| Compound | Space group | Theory | Remark | Result | experiment |
|---|---|---|---|---|---|
| lithium cyanide | P6₃mc | r2SCAN meta-GGA | - | electronic dielectric constant 2.18; minimum optical phonon frequency at q = 0 63 cm⁻¹; wavenumber of the highest vibrational mode at the Brillouin zone center with TO–LO splitting 2158 cm⁻¹ | - |
| CaLiO₃Tl | Imm2 | r2SCAN meta-GGA | - | theoretical minimum direct band gap 1.72 eV | - |
| Hf₂Pd₂RhSi₂ | Pbam | GGA-PBE | - | G 83.8 GPa; elastic modulus (E) 217 GPa | - |
| AgBa₂ClO₂ | R3̄m | r2SCAN+rVV10 | - | cell volume per atom 25.6 Å³ per atom | - |
| NaO₄Rb₂V | Cmc2₁ | r2SCAN meta-GGA | - | theoretical density 3.40 g/cm3; energy above the convex hull of competing phases 50 meV atom⁻¹; cohesive energy E_c 4.65 eV per atom | - |
| Tl2TiCl5 | Cmmm | r2SCAN meta-GGA | - | maximum local magnetic moment 0.77 Bohr magnetons; μ_0M_s 0.05 T; absolute DOS spin polarization at E_F 71 %; energy gain of the FM state over the most stable alternative spin configuration 0.0 meV per magnetic atom | - |
| Ba₄Co₂Gd₂O₁₁ | C2 | r2SCAN, with faces that PET-OMat relaxed and DFT didn't | - | nanoparticle formation energy at a size of 5 nm, from slabs relaxed only with a machine-learned interatomic potential -2.538 eV per atom | - |
| NiMn2Cl6 | P2/m | r2SCAN+U | the magnetic order is undecided | maximum local magnetic moment 4.49 Bohr magnetons; μ_0M_s 0.58 T; energy gain of the FM state over the most stable alternative spin configuration -15 meV per magnetic atom | - |
| LuPaRh2 | P21/m | r2SCAN meta-GGA | - | ΔH_f -0.94 eV per atom | - |
| lithium indium oxide | Fd3̄m | r2SCAN meta-GGA | - | G 48 GPa; elastic modulus (E) 125 GPa | - |
| Ba2YGaTe5 | Ima2 | HSE06 hybrid DFT | - | theoretical minimum direct band gap 1.94 eV | Ba2YGaTe5 (Cmc21): band gap 1.08 eV (powder, diffuse reflectance) |
| Cl₂LiTl | I4/mcm | r2SCAN meta-GGA | - | magnetic moment 0.00 μ_B/atom | - |